PBE run on ZrSi₃O₈ (space group Fmm2, #42), under uniaxial strain of -2% in the [001] direction finished: cell volume per atom = 20.8 A^3/atom
PW91 run on HfSnTe2Se2 (space group C2), +1.5% uniaxial strain along [100] finished: cell volume per atom = 38.1 A^3/atom
MACE-MPA-0 (machine-learned potential) run on Ag₂BiO₃ (space group Pc, #7) finished: cell volume per atom = 15.9 A^3/atom [experimental value: volume 14.99 Å³/atom (diffraction)]
PBEsol run on Cu3Au-type TaIr₃ finished: cell volume per atom = 14.7 A^3/atom [experimental value: volume 14.67 Å³/atom (diffraction)]
PET-OMat-S (machine-learned potential) run on anatase-type tin dioxide, +2.4% isotropic strain within the (001) plane finished: cell volume per atom = 14.5 A^3/atom [experimental value: unstrained SnO2 (P42/mnm): volume 11.92 Å³/atom (diffraction)]
MACE-MPA-0 (machine-learned potential) run on CaHfPd4P4 (space group C2/m), -2% uniaxial strain along [010] finished: cell volume per atom = 16.2 A^3/atom
MACE-MPA-0 (machine-learned potential) run on Ge2Si (space group I-4m2), -1% biaxial strain in the (001) plane finished: cell volume per atom = 22.0 A^3/atom
PET-MAD-S 1.6 (machine-learned potential) run on YInGa₄Al₂N₈ (space group Pm, #6), under uniaxial strain of +1.2% in the [100] direction finished: cell volume per atom = 12.5 A^3/atom
r²SCAN run on face-centered cubic cobalt finished: cell volume per atom = 10.8 A^3/atom [experimental value: volume 11.17 Å³/atom (diffraction)]
GFN1-xTB (tight binding) run on WSSe (space group Cm, #8), -0.8% isotropic strain within the (100) plane finished: cell volume per atom = 17.7 A^3/atom
PET-OMat-S (machine-learned potential) run on ZrTa₃Si₄ (space group Pmmm, #47) finished: cell volume per atom = 16.4 A^3/atom
PW91 run on MgHgH₃F (space group Amm2, #38), at 8 GPa finished: cell volume per atom = 10.6 A^3/atom